First-principles data

| Compound | Space group | System | Functional | Remark | Result | measured |
|---|---|---|---|---|---|---|
| tetragonal rutile tin dioxide | - | - | DFT-LDA | without LO-TO splitting | highest zone-center phonon 742 cm⁻¹ | highest zone-centre phonon = 776 cm⁻¹ (rutile, single crystal, B2g, Raman) |
| WSiC2 | Cm | - | PET-OMAD-S (machine-learned potential) | - | shear modulus (Hill average) 85.60 GPa; Young's modulus (Hill average) 228.0 GPa; Poisson's ratio (Hill average) 0.332; longitudinal speed of sound in a polycrystal 6.330 km/s; transverse speed of sound in a polycrystal 3.175 km/s; elastic Debye temperature 469.2 K | - |
| CaTi<sub>2</sub>S<sub>4</sub> | #12 | - | DFT (PBEsol) | - | volume 19.5 Å³ per atom | - |
| ZrO2 | P42/nmc | +1% uniaxial strain along [001], other dimensions held | DFT (PBEsol) | doubtful | hole mass (harmonic mean over directions) 1.221 m_e | - |
| Mn4SiGe3 | R3 | -1.5% biaxial strain in the (11-20) plane | DFT (PBE) | - | density of states within about 0.2 eV of the Fermi level 0.688 states/eV per atom; spin polarisation near the Fermi level 6.37 %; largest spin moment on one atom 1.972 μB; energy relative to the unstrained cell 5.073 meV/atom; mean in-plane stress, positive in tension -3.848 GPa | - |
| Pt<sub>2</sub>Ge | #194 | at 4.5 GPa | DFT (PBEsol) | - | density of states within about 0.2 eV of the Fermi level 0.577 states/eV per atom | - |
| zinc-blende GaAs | F-43m | +6.75% shear strain between [110] and [001] | MACE-MPA-0 (machine-learned potential) | without LO-TO splitting | highest zone-center phonon 252 cm⁻¹ | unstrained GaAs (F-43m): highest zone-centre phonon = 269.1 cm⁻¹ (polycrystal, 295 K, micro-Raman) |
| BiCuSeO | #129 | at 10 GPa | DFT (PBEsol) | without LO-TO splitting | highest zone-center phonon 456 cm⁻¹ | - |
| AgLiMnS<sub>2</sub> | #119 | - | PET-OMat-S (machine-learned potential) | not the ground state | volume 18.5 Å³ per atom | - |
| PbCd<sub>3</sub>Te<sub>4</sub> | #160 | - | DFT (PBEsol) | - | hole mass (harmonic mean over directions) 0.543 m_e | - |
| In<sub>2</sub>CTe | #166 | - | PET-OMAD-S (machine-learned potential) | - | elastic constant C44 24.44 GPa; Poisson's ratio (Hill average) 0.337; longitudinal speed of sound in a polycrystal 3.937 km/s; transverse speed of sound in a polycrystal 1.954 km/s; elastic Debye temperature 240.9 K | - |
| K<sub>3</sub>VF<sub>7</sub> | #127 | - | PBE+U | - | formation energy -3.12 eV per atom | - |